Calculated properties

B4PAsSb2 (space group I-42m, No. 121), neutral arsenic on the phosphorus site, 40-site supercell
functional: DD-PBE0
calculated largest spacing between adjacent energy levels near the Fermi level: 1.174 eV
calculated ε(lowest unoccupied) − ε(highest occupied): 1.174 eV

ilmenite CdSnO3 (space group R-3), Fe substituting for Sn, 1 in 8
functional: HSE06
remark: doubtful
calculated largest spacing between adjacent energy levels near the Fermi level: 1.492 eV
experimental value: undoped CdSnO3 (ilmenite, R-3): band gap 3.07 eV

TiSnS4 (space group P3m1), neutral Ti vacancy (site 2 of 2), 36-atom cell
functional: rev-vdW-DF2
calculated largest spacing between adjacent energy levels near the Fermi level: 0.496 eV
calculated ε(lowest unoccupied) − ε(highest occupied): 0.496 eV

AlPS2Se2 (space group P222, No. 16), neutral sulfur on the selenium site, 24-site supercell
functional: HSE06+D3(BJ)
calculated largest spacing between adjacent energy levels near the Fermi level: 2.607 eV
calculated ε(lowest unoccupied) − ε(highest occupied): 2.607 eV

CaWO4 (space group C2/c, No. 15), substitutional vanadium impurity at the tungsten site, on 1 of 4 sublattice sites
functional: optPBE-vdW
calculated largest spacing between adjacent energy levels near the Fermi level: 3.352 eV
calculated ε(lowest unoccupied) − ε(highest occupied): 0.000 eV

CsCaP (space group P4/nmm, No. 129), substitutional potassium impurity at the calcium site, on 1 of 8 sublattice sites
functional: r²SCAN0
calculated largest spacing between adjacent energy levels near the Fermi level: 2.117 eV
calculated ε(lowest unoccupied) − ε(highest occupied): 0.000 eV
total spin moment m_s of the cell: 1 μB
maximum site-projected spin moment: 0.190 μB

thortveitite-type Sc2Ge2O7, substitutional cadmium impurity at the scandium site, on 1 of 6 sublattice sites
functional: r2SCAN
calculated largest spacing between adjacent energy levels near the Fermi level: 4.375 eV
calculated ε(lowest unoccupied) − ε(highest occupied): 0.078 eV

SbSI (space group C2/m, No. 12), neutral helium interstitial defect, 36-site supercell
functional: r²SCAN+rVV10
calculated largest spacing between adjacent energy levels near the Fermi level: 1.582 eV
calculated ε(lowest unoccupied) − ε(highest occupied): 1.582 eV
experimental value: undoped SbSI (phase not stated): band gap 2.0 eV (approximate value)

chalcopyrite CdSiAs2, substitutional molybdenum impurity at the cadmium site, on 1 of 8 sublattice sites
functional: PBE0
remark: doubtful
calculated largest spacing between adjacent energy levels near the Fermi level: 1.689 eV
experimental value: undoped CdSiAs2 (chalcopyrite, I-42d): band gap 1.6 eV (298 K)

ordered NbAs0.5P0.5 (space group C2, No. 5), substitutional tantalum impurity at the niobium site (site 5 of 5), on 1 of 16 sublattice sites
functional: HSE06
remark: doubtful: the k-points may have missed a band edge, or a crossing of bands
calculated largest spacing between adjacent energy levels near the Fermi level: 0.298 eV
calculated ε(lowest unoccupied) − ε(highest occupied): 0.298 eV

Al2BP2As (space group P3m1), Si substituting for As (next to 4 Al), 1 in 8
functional: SCAN+rVV10
remark: doubtful: the moment doesn't fit the electron count, so bands are partly filled on this k-mesh
calculated largest spacing between adjacent energy levels near the Fermi level: 0.244 eV
calculated ε(lowest unoccupied) − ε(highest occupied): 0.000 eV

CdIn2O4 (space group I4_1/amd, No. 141), substitutional arsenic impurity at the indium site, on 1 of 8 sublattice sites
functional: r2SCAN
calculated largest spacing between adjacent energy levels near the Fermi level: 0.721 eV
calculated ε(lowest unoccupied) − ε(highest occupied): 0.721 eV

rutile SnO2 (space group P42/mnm), Ge substituting for O, 1 in 16
functional: DD-r²SCANH
calculated largest spacing between adjacent energy levels near the Fermi level: 1.821 eV
calculated ε(lowest unoccupied) − ε(highest occupied): 1.516 eV
experimental value: SnO2 (P42/mnm): band gap 3.5 eV (n-type electrode)

HfZrO4 (space group I41md), neutral Hf vacancy, 24-atom cell
functional: evGW0@r²SCAN
calculated largest spacing between adjacent energy levels near the Fermi level: 2.483 eV
calculated ε(lowest unoccupied) − ε(highest occupied): 2.190 eV

MgZrNb2O8 (space group P2), neutral O vacancy (site 3 of 4), 48-atom cell
functional: HSE06
calculated largest spacing between adjacent energy levels near the Fermi level: 3.226 eV
calculated ε(lowest unoccupied) − ε(highest occupied): 1.358 eV
maximum site-projected spin moment: 0.495 μB

α-PbO, substitutional chromium impurity at the lead site, on 1 of 16 sublattice sites
functional: HSE06
calculated largest spacing between adjacent energy levels near the Fermi level: 1.819 eV
calculated ε(lowest unoccupied) − ε(highest occupied): 1.819 eV
total spin moment m_s of the cell: 4 μB
experimental value: undoped PbO (P4/nmm): band gap 1.94 eV (300 K, optical absorption)

RuTlF6 (space group R-3), Ti substituting for Ru, 1 in 4
functional: RS-DDH
calculated largest spacing between adjacent energy levels near the Fermi level: 1.818 eV
calculated ε(lowest unoccupied) − ε(highest occupied): 0.000 eV
total spin moment m_s of the cell: 8 μB
maximum site-projected spin moment: 1.919 μB

Zn3Mo2O9 (space group P2_1/m, No. 11)
functional: DD-r²SCANH
calculated largest spacing between adjacent energy levels near the Fermi level: 6.223 eV
calculated ε(lowest unoccupied) − ε(highest occupied): 6.223 eV

AuAgF6 (space group P312, No. 149), substitutional copper impurity at the silver site, on 1 of 6 sublattice sites
functional: HSE12s
calculated largest spacing between adjacent energy levels near the Fermi level: 1.774 eV
calculated ε(lowest unoccupied) − ε(highest occupied): 1.774 eV

NiCdF6 (space group R-3, No. 148), neutral nickel vacancy defect, 32-site supercell
functional: HSE06
calculated largest spacing between adjacent energy levels near the Fermi level: 3.330 eV
calculated ε(lowest unoccupied) − ε(highest occupied): 3.330 eV
total spin moment m_s of the cell: 4 μB
maximum site-projected spin moment: 0.673 μB

AcYTl2Se4 (space group P2/m, No. 10)
functional: HSE06
calculated largest spacing between adjacent energy levels near the Fermi level: 2.058 eV
calculated ε(lowest unoccupied) − ε(highest occupied): 2.058 eV

MgCd2Se3 (space group Cm), neutral Mg interstitial, 24-atom cell
functional: r²SCAN-L
calculated largest spacing between adjacent energy levels near the Fermi level: 0.834 eV
calculated ε(lowest unoccupied) − ε(highest occupied): 0.282 eV

ordered ZnS0.625Se0.375 (space group Pmm2, No. 25), substitutional gallium impurity at the zinc site (site 4 of 5), on 1 of 16 sublattice sites
functional: HSE06
calculated largest spacing between adjacent energy levels near the Fermi level: 1.872 eV
calculated ε(lowest unoccupied) − ε(highest occupied): 0.000 eV

KYRuH6 (space group F-43m, No. 216), neutral oxygen interstitial defect, 36-site supercell
functional: evGW0@r²SCAN
calculated largest spacing between adjacent energy levels near the Fermi level: 3.502 eV
calculated ε(lowest unoccupied) − ε(highest occupied): 3.502 eV